First-principles data

- V2RhPt [P4/mmm]: optB88-vdW (remark: doubtful: it includes the strain energy of another functional's geometry) formation energy -0.46 eV per atom
- Pd8Pt4ScZr3 [I4/mmm, #139]: PET-OMat-S (machine-learned potential) formation energy -0.94 eV per atom
- VGdO4 [I4_1/amd, #141], +0.75% biaxial strain parallel to (100): PBEsol electron effective mass 1.04 electron masses
- ZrPo [P6_3/mmc, #194]: HSE06 (remark: doubtful) mean Fermi velocity 4.121 10⁵ m/s
- MoGe2 [P6_222, #180]: r²SCAN+D3(BJ)-ATM volume 14.9 Å³ per atom; vs measured: MoGe2 (Pnma): volume = 15.65 Å³/atom (diffraction)
- Sc3PdNi2 [P4/mmm]: HSE06 calculated band gap 0.00 eV
- ZrGeO4 [P4/nbm, #125], +2% biaxial strain parallel to (001): rev-vdW-DF2 (remark: doubtful) electron effective mass 1.60 electron masses
- Ti2ZrSrO7 [C2, #5], same cell size and shape as CaZrTi2O7: r²SCAN-L hole mass (harmonic mean over directions) 2.221 m_e
- SrB2PbS6 [R-3, #148]: MACE-MPA-0 (machine-learned potential) elastic constant C44 11.58 GPa, Poisson's ratio (Hill average) 0.369, longitudinal speed of sound in a polycrystal 3.669 km/s, transverse speed of sound in a polycrystal 1.673 km/s, elastic Debye temperature 193.4 K
- SrNiIrSn2 [P4/nmm]: r2SCAN lattice constant a 4.593 Å, lattice constant c 10.33 Å, density 8.779 g/cm³, mean distance to the nearest neighbour 2.766 Å
- KBa2O6I [Fm-3m]: SevenNet-l3i5 (machine-learned potential) shear modulus (Hill average) 29.35 GPa, Young's modulus (Hill average) 77.86 GPa, elastic constant C11 157.2 GPa, elastic constant C12 33.41 GPa, elastic constant C44 16.89 GPa, Poisson's ratio (Hill average) 0.326
- Hf5Zn2Al [I4/mmm]: PBEsol formation energy -0.22 eV per atom
- CdGeCl6 [R-3, #148]: optB88-vdW calculated band gap 1.07 eV
- VTe [Cmcm, #63], uniaxial strain ε = +2.4% along [100]: PBEsol volume 20.8 Å³ per atom; vs measured: unstrained VTe (P63/mmc): volume = 20.61 Å³/atom (diffraction)
- GaCo2Fe [P4/mmm, #123]: PBEsol bulk modulus 209 GPa
- Mn2Li14O9 [P-3, #147], +3% biaxial strain parallel to (0001): rigid-ion Morse (force field) volume 9.8 Å³ per atom
- C12H10Cl2ZnN2O4 [P-1, #2], uniaxial strain ε = -1.5% along [100]: DD-PBE0 calculated smallest direct gap 5.510 eV
- HfZrIn6 [I4mm]: PET-MAD-S 1.6 (machine-learned potential) energy relative to the P4/nmm order -0.149 meV/atom
- AlIrO4 [I4_1md, #109], uniaxial strain ε = -1% along [110]: r2SCAN volume 9.8 Å³ per atom
- C6HF5O [Cc], -1% uniaxial strain along [100]: PET-OMat-S+D3(BJ) (machine-learned potential) volume 11.9 Å³ per atom; vs measured: unstrained C6HF5O (Cc): volume = 12.02 Å³/atom (292 K, diffraction)
- VCo6Si4 [P-6m2, #187]: PBEsol density 6.940 g/cm³, mean distance to the nearest neighbour 2.262 Å, lattice constant a 6.451 Å, lattice constant c 3.432 Å, mean distance from the V site to its 12 nearest neighbours 2.784 Å
- IrFeTaTi [F-43m, #216]: MACE-MPA-0 (machine-learned potential) lowest optical phonon at the zone centre (negative if imaginary) 122.8 cm⁻¹
- SnNi7 [P-6m2, #187]: PBEsol lattice constant a 5.071 Å, lattice constant c 4.114 Å, density 9.601 g/cm³, mean distance to the nearest neighbour 2.473 Å
- YNiGe2 [Cmcm], +1% biaxial strain in the (010) plane: PBEsol volume 17.4 Å³ per atom
- C7H6N2S8 [C2, #5]: rVV10 shear modulus (Hill average) 4.54 GPa, Young's modulus (Hill average) 12.41 GPa, Poisson's ratio (Hill average) 0.367
- IrY4Te3 [I4/mmm, #139]: PET-OMAD-S (machine-learned potential) highest zone-centre vibration of the computed cell 200.8 cm⁻¹, energy relative to the Cmmm order 148.9 meV/atom
- MoWS3Se, 2D sheet, in-plane uniaxial ε = +1%, ⊥ shortest lattice translation: PBEsol (remark: without LO-TO splitting) highest zone-center phonon 442 cm⁻¹
- W [Im-3m], -1.5% uniaxial strain along [110], other dimensions held: r2SCAN mean distance to the nearest neighbour 2.720 Å, shortest distance from W to its first shell of neighbours 2.720 Å, longest distance from W to its first shell of neighbours 2.748 Å
- VNi3 [R-3m], on the lattice of NbNi3: PBEsol mean distance to the nearest neighbour 2.537 Å, mean distance from the V site to its 12 nearest neighbours 2.566 Å
- Li2TaBiO6 [R3]: revTPSS hole mass (harmonic mean over directions) 2.075 m_e
- M-Nb2O5 [I4/mmm], -2% uniaxial strain along [110]: PBEsol (remark: without LO-TO splitting) highest zone-center phonon 1019 cm⁻¹; vs measured: unstrained Nb2O5 (H, P2/m): highest zone-centre phonon = 995 cm⁻¹ (298 K)
- MgLi2Cl4 [Cmmm, #65]: RS-DDH calculated smallest direct gap 8.773 eV